| formula | space group | system | functional | remark | maximum zone-center phonon frequency (no LO-TO splitting) [cm⁻¹] | experiment |
|---|---|---|---|---|---|---|
| scrutinyite (lead(IV) oxide) | - | uniaxial strain ε = +0.5% along [100] | PET-OMAD-S+D3(BJ) (machine-learned potential) | without LO-TO splitting | 599 | unstrained PbO2 (P42/mnm): highest zone-centre phonon = 653 cm⁻¹ (Raman) |
| cubic trichromium silicide (Cr₃Si) | Fm3̄m | uniaxial strain ε = -0.8% along [001] | GGA-PBEsol | without LO-TO splitting | 390 | - |